[PET-OMat-S (machine-learned potential)] tetragonal Cu4Si (I4/m, tetragonal), +1% uniaxial strain along [110]: cell volume per atom = 11.9 A^3/atom
[DFT (PBEsol)] monoclinic InNbO4 (C2/c, monoclinic): cell volume per atom = 11.6 A^3/atom [lab value: InNbO4 (P2/c): volume = 11.96 Å³/atom (diffraction)]
[MS2] Pd5PbP (P4/mmm): cell volume per atom = 15.8 A^3/atom
[OFR2] monoclinic Fe5Si (C2/m, monoclinic), no spin: cell volume per atom = 10.1 A^3/atom
[r2SCAN meta-GGA] orthorhombic LaFeIrAsP (C222, orthorhombic): cell volume per atom = 17.9 A^3/atom
[MACE-MPA-0 (machine-learned potential)] tetragonal HfAlGa2 (P4/mmm, tetragonal): cell volume per atom = 16.9 A^3/atom
[PET-OMat-S (machine-learned potential)] orthorhombic LaPtGa2 (Cmmm, orthorhombic), -3% biaxial strain in the (010) plane: cell volume per atom = 20.9 A^3/atom
[r²SCAN+D3(BJ)] C14H16Cl2N2O6 (P-1), at 1 GPa: cell volume per atom = 8.8 A^3/atom [lab value: C14H16Cl2N2O6 (P-1) at ambient pressure: volume = 9.91 Å³/atom (180 K, diffraction)]
[r2SCAN meta-GGA] cubic Co7Pt (Fm-3m, cubic), +1% biaxial strain in the (001) plane: cell volume per atom = 11.7 A^3/atom
[r²SCAN+D3(BJ)] hexagonal Mo3Se4Te2 (P-6m2, hexagonal): cell volume per atom = 22.7 A^3/atom
[mBEEF] trigonal Pd2AuCoSn4 (P-3m1, trigonal): cell volume per atom = 19.4 A^3/atom
[SevenNet-0+D3(BJ) (machine-learned potential)] Sr2Ca2AsBiO (I4mm): cell volume per atom = 26.4 A^3/atom
[DFT (PBEsol)] orthorhombic BaWO4 (Cmcm, orthorhombic): cell volume per atom = 14.0 A^3/atom
[DFT (PBEsol)] orthorhombic Cu2HgSiSe2Te2 (Aem2, orthorhombic): cell volume per atom = 24.8 A^3/atom
[r2SCAN meta-GGA] rhombohedral LaPt4NiGa2 (R-3m, rhombohedral): cell volume per atom = 17.3 A^3/atom
[r²SCAN+D3(BJ)] monoclinic C15H7Cl2N4O2 (P21/c, monoclinic): cell volume per atom = 11.3 A^3/atom [lab value: volume = 11.85 Å³/atom (293 K, diffraction)]
[MACE-MPA-0 (machine-learned potential)] Ti4Mn3Ru (Pmmm): cell volume per atom = 13.6 A^3/atom
[r2SCAN meta-GGA] tetragonal Ta3Nb2Rh (P4/mmm, tetragonal): cell volume per atom = 17.3 A^3/atom
[MACE-MPA-0 (machine-learned potential)] RuNi5Cu2 (P-6m2): cell volume per atom = 11.7 A^3/atom
[r2SCAN meta-GGA] rhombohedral ZnSc2SnO6 (R3, rhombohedral): cell volume per atom = 11.7 A^3/atom
[PET-OMat-S (machine-learned potential)] orthorhombic CoAgInBi (Pmn21, orthorhombic), -1.5% uniaxial strain along [100]: cell volume per atom = 21.0 A^3/atom
[r²SCAN+SOC] monoclinic La2SiO5 (C2/c, monoclinic), +3% biaxial strain in the (001) plane: cell volume per atom = 16.8 A^3/atom
[r2SCAN meta-GGA] trigonal SnPbMg2Se2Te2 (P3m1, trigonal), -3% biaxial strain in the (0001) plane: cell volume per atom = 30.7 A^3/atom
[HSE06 hybrid DFT] monoclinic Cd3Mg3SSe5 (Cm, monoclinic): cell volume per atom = 27.0 A^3/atom